Computed values

When Ni7Co2Fe3 (P-4m2, No. 115) (biaxially strained by -1.2% in the (001) plane) is calculated with SevenNet-0 (machine-learned potential), the strain energy per atom is 1.551 meV per atom and the average in-plane stress (tensile positive) is -1.735 GPa.

When PbHfCSn (Pmm2) is calculated with PBE+D3(BJ), the DOS near E_F (about ±0.2 eV) is 0.469 states/eV per atom and the average band velocity magnitude at E_F is 5.059 10⁵ m/s.

When MoTi (Cmmm, No. 65) (biaxially strained by +0.5% in the (001) plane) is calculated with PET-OMat-S (machine-learned potential), the V/N is 16.0 Å^3/atom.

We ran r²SCAN on SnCdO3 (C2/m, No. 12) (biaxially strained by -2% in the (001) plane) (remark: doubtful) and found that its directional harmonic mean hole mass ⟨1/m_h*⟩⁻¹ is 4.857 m_0 and its strain energy per atom is 5.829 meV per atom.

When Ca2Ag3Ga3 (Pm) (-3% biaxial strain in the (010) plane) is calculated with PBE, the largest Ca–ligand distance in the first coordination shell is 3.888 Å and the lattice strain Δd/d_0 of the (010) planes is 2.521 %.

We ran PBE on MgO (P4_2/mnm, No. 136) (remark: doubtful: it includes the strain energy of another functional's geometry) and found that its relative energy vs. the wurtzite polymorph is 19.84 meV per atom.

Experimentally, unstrained TiB2 (P6/mmm) has a density of 4.5 g/cm³ (whisker). Experimentally, unstrained TiB2 (hexagonal, P6/mmm) has a = 3.026 Å. When AlB2-type TiB2 (P6/mmm, No. 191) (biaxially strained by -1% in the (11-20) plane) is calculated with PBEsol, the a is 2.998 Å, the c is 3.155 Å, the calculated density is 4.669 g/cm^3, the average nearest-neighbour interatomic distance is 1.931 Å, the shortest Ti–neighbor distance in the first coordination shell is 2.337 Å and the largest Ti–ligand distance in the first coordination shell is 2.351 Å.

When Sr2PbSnO6 (P4/mmm) is calculated with vdW-DF-C09 (remark: doubtful), the DOS near E_F (about ±0.2 eV) is 0.038 states/eV per atom.

When TaBiBa2O6 (C2/m, No. 12) is calculated with PBE, the formation energy per atom is -2.54 eV/atom.

When Sn8AuPd (C222, No. 21) (uniaxially strained by -0.8% along [010]) is calculated with PET-MAD-S 1.6 (machine-learned potential), the strain energy per atom is 0.232 meV per atom and the uniaxial stress σ (positive in tension) is -0.366 GPa.

We ran MACE-MPA-0 (machine-learned potential) on HfSnS2Se2 (Cm) (+1.6% biaxial strain in the (001) plane) and found that its strain energy per atom is 2.948 meV per atom and its average in-plane stress (tensile positive) is 1.117 GPa.

When ZrMoSe4 (P-6m2, No. 187) (biaxially strained by -2% in the (0001) plane) is calculated with GFN1-xTB (tight binding) (remark: doubtful: it relaxed to a cell whose proportions differ from the given one's by over 8%; without LO-TO splitting), the highest-frequency Γ mode without LO–TO splitting is 280 cm⁻¹.

When GaSrGeH (P3m1, No. 156) is calculated with PBEsol, the c13 is 22.77 GPa, the c33 is 66.60 GPa, the c44 is 42.41 GPa, the Poisson's ratio (Hill) is 0.180, the longitudinal wave speed c_L in a polycrystal is 4.610 km s⁻¹ and the transverse wave speed c_T in a polycrystalline solid is 2.879 km s⁻¹.

When AuIn4Sb5 (Cm, No. 8) is calculated with PET-OMat-S (machine-learned potential) (remark: without LO-TO splitting), the highest-frequency Γ mode without LO–TO splitting is 159 cm⁻¹.

When B2 MgSc (Pm-3m) is calculated with PBEsol+U, the DOS near E_F (about ±0.2 eV) is 1.239 states/eV per atom and the average band velocity magnitude at E_F is 3.064 10⁵ m/s.

When PdCo2Si6 (P-3m1, No. 164) (fixed Co2NiSi6 cell) is calculated with PBEsol, the average nearest-neighbour interatomic distance is 2.244 Å and the mean bond length between the Pd site and its 8 nearest neighbours is 2.399 Å.

We ran PBE+D3(BJ) on Bi2O2ICl (Pmn2_1, No. 31) (remark: doubtful) and found that its directional harmonic mean hole mass ⟨1/m_h*⟩⁻¹ is 1.868 m_0.

We ran PBE on AlGaO3 (Cm, No. 8) (biaxially strained by -1% in the (001) plane) and found that its a is 12.10 Å, its unit-cell parameter b is 2.981 Å, its c is 5.803 Å, its calculated density is 4.725 g/cm^3, its average nearest-neighbour interatomic distance is 1.837 Å and its shortest O–neighbor distance in the first coordination shell is 1.786 Å.

We ran HSE06 on a sheet of InSe (+2% uniaxial strain along a shortest lattice vector) and found that its calculated direct band gap is 2.740 eV.

When PtHfS4 (P2/m, No. 10) is calculated with GLLB-SC, the electron effective mass m* is 0.44 m_0.

We ran HSE03 on Ti3SiO8 (P2/m) (-3.6% biaxial strain in the (001) plane, other dimensions held) and found that its calculated direct band gap is 2.994 eV.

In the lab, GaN (F-43m) shows a band gap of 3.3 eV (zincblende, low temperature). We ran PBEsol+D3(BJ) on beta-GaN and found that its calculated direct band gap is 1.822 eV.

When Al3B5N8 (Pmm2, No. 25) (under an applied pressure of 2 GPa) is calculated with PBE, the calculated direct band gap is 2.854 eV.

When ilmenite-type SnMnO3 (biaxially strained by -3% in the (0001) plane) is calculated with rigid-ion Morse (force field), the strain energy per atom is 21.81 meV per atom and the average in-plane stress (tensile positive) is -9.930 GPa.

We ran CHGNet 0.3.0 (machine-learned potential) on β-Si3N4 (biaxially strained by +2% in the (0001) plane) and found that its strain energy per atom is 11.00 meV per atom and its average in-plane stress (tensile positive) is 7.917 GPa.

We ran MACE-MPA-0 (machine-learned potential) on GeSi2N4 (Pm, No. 6) (biaxially strained by +3% in the (001) plane) and found that its strain energy per atom is 23.30 meV per atom and its average in-plane stress (tensile positive) is 10.54 GPa.

We ran PBEsol on Sr2TiZnO6 (P4/mmm) and found that its formation energy per atom is -2.39 eV/atom.

When InScN2 (P4/mmm, No. 123) (applied [100]–[001] shear of +1.12%) is calculated with MACE-MPA-0 (machine-learned potential), the strain energy per atom is 0.575 meV per atom and the shear component of the stress tensor is 1.341 GPa.

In experiments on unstrained GaInO3 (P63/mmc), the volume is 11.42 Å³/atom (diffraction). When monoclinic GaInO3 (biaxially strained by -3% in the (001) plane) is calculated with PET-OMat-S+D3(BJ) (machine-learned potential), the V/N is 12.1 Å^3/atom.

When CoNdCaO4 (Cmcm, No. 63) is calculated with PBE+U, the formation energy per atom is -2.76 eV/atom.

We ran SevenNet-l3i5 (machine-learned potential) on Sc2YN3 (P-3m1) and found that its Voigt–Reuss–Hill shear modulus is 121.5 GPa, its Young's modulus (Voigt–Reuss–Hill average) is 296.0 GPa, its c11 is 337.0 GPa, its c12 is 96.56 GPa, its c13 is 89.81 GPa and its c33 is 349.0 GPa.

Experimentally, unstrained HgO (Imm2) has a volume of 16.13 Å³/atom (diffraction). We ran LDA on cinnabar-type HgO (biaxially strained by +1.5% in the (0001) plane) and found that its V/N is 15.6 Å^3/atom.